First-principles data

As measured, CdTe (F-43m) has a volume of 34.01 Å³/atom (diffraction). zinc-blende cadmium(II) telluride in F-43m was studied in GGA-PBEsol, where its mean atomic volume equals 34.2 Å³ per atom.
Experiment gives CaMoO4 (I41/a) a volume of 12.98 Å³/atom (diffraction). Within GGA-PBE, scheelite-type calcium molybdenum oxide is found to have a mean atomic volume of 13.4 Å³ per atom.
Within r2SCAN-L, tetragonal CsPb2Br5 is found to have a mean atomic volume of 35.0 Å³ per atom.
ruthenium vanadium silicide (Ru2VSi) in Fm-3m was studied in BLYP, where its mean atomic volume equals 13.6 Å³ per atom.
intermetallic Ti2Ag in I4/mmm was studied in optB88-vdW, where its mean atomic volume equals 17.1 Å³ per atom.
In experiments on CsPbBr3 (Pnma), the volume is 39.66 Å³/atom (293 K, diffraction). orthorhombic CsPbBr3 in Pnma was studied in r2SCAN+D3, where its mean atomic volume equals 39.6 Å³ per atom.
Experiment gives Li2In2GeSe6 (Cc) a volume of 25.68 Å³/atom (296 K, diffraction). Within AM05, Li2In2GeSe6 in Cc is found to have a mean atomic volume of 26.3 Å³ per atom.
Measurements on CsGeI3 (R3m) find a volume of 42.79 Å³/atom (293 K, diffraction). Within r2SCAN+D4, rhombohedral caesium germanium iodide is found to have a mean atomic volume of 43.4 Å³ per atom.
211 MAX phase Ta2AlC was studied in vdW-DF2, where its mean atomic volume equals 15.1 Å³ per atom.
In the lab, BaHo2ZnO5 (Pnma) shows a volume of 13.87 Å³/atom (diffraction). barium holmium zinc oxide (BaHo2ZnO5) in Pnma was studied in r2SCAN0, where its mean atomic volume equals 13.4 Å³ per atom.
Measurements on SrClF (P4/nmm) find a volume of 19.74 Å³/atom (diffraction). PbFCl-type strontium fluoride chloride was studied in rVV10, where its mean atomic volume equals 20.0 Å³ per atom.
ruthenium manganese germanide (Ru2MnGe) in Fm-3m was studied in GGA-PBE, where its mean atomic volume equals 13.5 Å³ per atom.
When MnMoO4 (C2/m) is measured, the volume is 14.23 Å³/atom (diffraction). Within r2SCAN+D4, wolframite-type MnMoO4 in P2/c is found to have a mean atomic volume of 11.1 Å³ per atom.
When CuCl (F-43m) is measured, the volume is 19.90 Å³/atom (diffraction). zinc-blende cuprous chloride in F-43m was studied in r2SCAN meta-GGA, where its mean atomic volume equals 19.3 Å³ per atom.
Experimentally, Cs2HgSn3S8 (P212121) has a volume of 30.25 Å³/atom (293 K, diffraction). Within BEEF-vdW, cesium mercury tin sulfide (Cs2HgSn3S8) in P2_12_12_1 is found to have a mean atomic volume of 34.6 Å³ per atom.
When TmCd (Pm-3m) is measured, the volume is 24.21 Å³/atom (diffraction). Within revTPSS, CsCl-type TmCd in Pm-3m is found to have a mean atomic volume of 24.2 Å³ per atom.
As measured, Nd4InSbS9 (P43212) has a volume of 23.53 Å³/atom (293 K, diffraction). Nd4InSbS9 in P4_32_12 was studied in r2SCAN+D3, where its mean atomic volume equals 23.9 Å³ per atom.
When ErVO4 (I41/amd) is measured, the volume is 13.17 Å³/atom (diffraction). Within r2SCAN, at 300 K with vibrations, zircon erbium vanadate is found to have a mean atomic volume of 13.0 Å³ per atom.
Experiment gives AuTeI (P21/c) a volume of 32.36 Å³/atom (diffraction). AuTeI in P21/c was studied in optB86b-vdW, where its mean atomic volume equals 32.6 Å³ per atom.
In the lab, LuCd4O(BO3)3 (Cm) shows a volume of 11.77 Å³/atom (293 K, diffraction). LuCd4O(BO3)3 in Cm was studied in optB88-vdW, where its mean atomic volume equals 11.9 Å³ per atom.
Measurements on GdFeO3 (Pnma) find a volume of 11.50 Å³/atom (diffraction). gadolinium ferrite (GdFeO3) in Pnma was studied in BEEF-vdW, where its mean atomic volume equals 12.0 Å³ per atom.
When TaCl5 (C2/m) is measured, the volume is 26.38 Å³/atom (193 K, diffraction). Within PET-MAD (a learned potential that was trained on r2SCAN), at its own relaxed structure and not DFT's, tantalum(V) chloride (TaCl5) in C2/m is found to have a mean atomic volume of 28.3 Å³ per atom.
When Zr2Ni (I4/mcm) is measured, the volume is 18.32 Å³/atom (diffraction). Within MS2, C16 Zr2Ni in I4/mcm is found to have a mean atomic volume of 18.1 Å³ per atom.
In experiments on CsDyZnTe3 (Cmcm), the volume is 35.46 Å³/atom (153 K, diffraction). CsDyZnTe3 in Cmcm was studied in RPBE, where its mean atomic volume equals 40.3 Å³ per atom.
In the lab, SrAl2O4 (P21) shows a volume of 13.71 Å³/atom (diffraction). Within r2SCAN+D3, SrAl2O4 in P21 is found to have a mean atomic volume of 13.5 Å³ per atom.
As measured, LiNb3O8 (P21/c) has a volume of 11.39 Å³/atom (diffraction). lithium triniobate (LiNb3O8) in P2_1/c was studied in PBE+D3, where its mean atomic volume equals 11.5 Å³ per atom.
Experimentally, Eu2W3O12 (C2/c) has a volume of 13.89 Å³/atom (diffraction). Within r2SCANh, Eu2W3O12 in C2/c is found to have a mean atomic volume of 13.9 Å³ per atom.
When Ni2TiSn (Fm-3m) is measured, the volume is 14.11 Å³/atom (diffraction). Within OFR2, L21 Ni2TiSn is found to have a mean atomic volume of 13.8 Å³ per atom.
When P2Se5 (P21/c) is measured, the volume is 26.97 Å³/atom (295 K, diffraction). Within GGA-PBE, diphosphorus pentaselenide (P2Se5) in P2_1/c is found to have a mean atomic volume of 32.7 Å³ per atom.
Experiment gives CaTiO3 (Pnma) a volume of 11.17 Å³/atom (diffraction). cubic calcium titanium oxide was studied in SCAN, where its mean atomic volume equals 11.4 Å³ per atom.
In the lab, Y2Mo4O15 (P21/c) shows a volume of 15.79 Å³/atom (293 K, diffraction). Within revTPSS, Y2Mo4O15 in P21/c is found to have a mean atomic volume of 16.3 Å³ per atom.
In the lab, HgF2 (Fm-3m) shows a volume of 14.17 Å³/atom (diffraction). fluorite-type mercury(II) fluoride was studied in vdW-DF2, where its mean atomic volume equals 15.7 Å³ per atom.